DFT results

HSE run on AlGeTe3 (P-31m, no. 162) finished: calculated least direct gap = 1.81 eV
HSE run on monoclinic strontium aluminosilicate (C2/c, no. 15) finished: calculated least direct gap = 6.60 eV, calculated band gap with spin-orbit coupling = 6.58 eV
HSE run on Ba2S3 (I41md) finished: calculated least direct gap = 2.57 eV, calculated band gap with spin-orbit coupling = 2.57 eV
HSE run on double perovskite barium indium niobate finished: calculated least direct gap = 5.17 eV
HSE run on Bi3SbSe6 (P21/m, no. 11) finished: calculated least direct gap = 1.50 eV
r²SCAN run on Y6UO12 (R-3, no. 148) finished: calculated least direct gap = 2.20 eV
HSE run on Ag2MgSiS4 (I-42m, no. 121) finished: calculated least direct gap = 2.73 eV
r2SCAN+U run on Y3VO6 (R-3, no. 148) finished: calculated least direct gap = 1.57 eV
r²SCAN run on CsCd4As3 (P4/mmm) finished: calculated least direct gap = 0.65 eV
HSE run on Ca3Ga2Sn2SiO12 (I41/acd, no. 142) finished: calculated least direct gap = 4.87 eV, density = 4.90 g/cm³, energy above competing phases = -34 meV/atom
HSEsol run on SrCu2GeSe4 (Ama2, no. 40) finished: calculated least direct gap = 1.92 eV, density = 5.40 g/cm³, energy above competing phases = -13 meV/atom; vs lab value: density = 5.279 g/cm³ (orthorhombic, single crystal, from X-ray cell)
HSE06+D3 run on SrWN3 (P1) finished: calculated least direct gap = 2.33 eV, density = 7.56 g/cm³, energy above competing phases = 86 meV/atom
HSE run on PbZrO4 (P21212, no. 18) finished: calculated least direct gap = 2.78 eV
HSE run on LiTl3Mo2O8 (P63mc, no. 186) finished: calculated least direct gap = 4.78 eV
HSE run on Pb3SnTe4 (R-3m, no. 166) finished: calculated least direct gap = 0.89 eV, calculated band gap with spin-orbit coupling = 0.12 eV
HSE run on SrCa2P2 (P-3m1) finished: calculated least direct gap = 2.74 eV, calculated band gap with spin-orbit coupling = 2.33 eV, density = 2.66 g/cm³, energy above competing phases = -37 meV/atom
HSE run on Cs2Li2GeO4 (P-1) finished: calculated least direct gap = 5.42 eV
r²SCAN run on ScAsO3 (R3m, no. 160) finished: calculated least direct gap = 4.88 eV
HSE run on Hg2CdSe2S (Cmc21, no. 36) finished: calculated least direct gap = 0.62 eV
HSE run on AcTaO4 (Cmc21, no. 36) finished: calculated least direct gap = 4.93 eV, calculated band gap with spin-orbit coupling = 4.74 eV, density = 9.20 g/cm³, energy above competing phases = -79 meV/atom
HSE run on YRuO3 (Pnma) finished: calculated least direct gap = 1.83 eV; vs lab value: band gap = 0.07 eV (temperature dependence of resistivity)
HSE run on lutetium molybdate (Lu2Mo3O12) (Pbcn, no. 60) finished: calculated least direct gap = 5.66 eV, calculated band gap with spin-orbit coupling = 5.60 eV, density = 4.00 g/cm³, energy above competing phases = -57 meV/atom
HSE run on TlGaSe3 (P21/c) finished: calculated least direct gap = 2.48 eV
HSE run on BeZnGe2As4 (I-42m, no. 121) finished: calculated least direct gap = 0.77 eV
HSE run on beta-zinc phosphate (P21/c, no. 14) finished: calculated least direct gap = 5.46 eV
HSE run on Pb2TiO4 (Pnma, no. 62) finished: calculated least direct gap = 4.02 eV, calculated band gap with spin-orbit coupling = 3.30 eV, density = 6.96 g/cm³, energy above competing phases = 81 meV/atom
HSE run on calcite-type AlBO3 (R-3c) finished: calculated least direct gap = 8.08 eV
HSE run on Be4Te3Se (P-4m2, no. 115) finished: calculated least direct gap = 2.60 eV, density = 4.93 g/cm³, energy above competing phases = 28 meV/atom
HSE run on anti-K2NiF4-type Ca4As2O finished: calculated least direct gap = 2.19 eV
HSE run on kesterite-type copper magnesium tin selenide finished: calculated least direct gap = 1.10 eV, calculated band gap with spin-orbit coupling = 1.03 eV, density = 5.01 g/cm³, energy above competing phases = -2 meV/atom; vs lab value: Cu2MgSnSe4 (tetragonal, I-42m): density = 5.188 g/cm³ (directly measured density)
HSE run on tetragonal palladium sulfide finished: calculated least direct gap = 1.10 eV, density = 6.68 g/cm³, energy above competing phases = 18 meV/atom; vs lab value: band gap = 1.6 eV, density = 6.728 g/cm³ (tetragonal, single crystal)
r²SCAN run on LiSrBi (Pnma, no. 62) finished: calculated least direct gap = 0.97 eV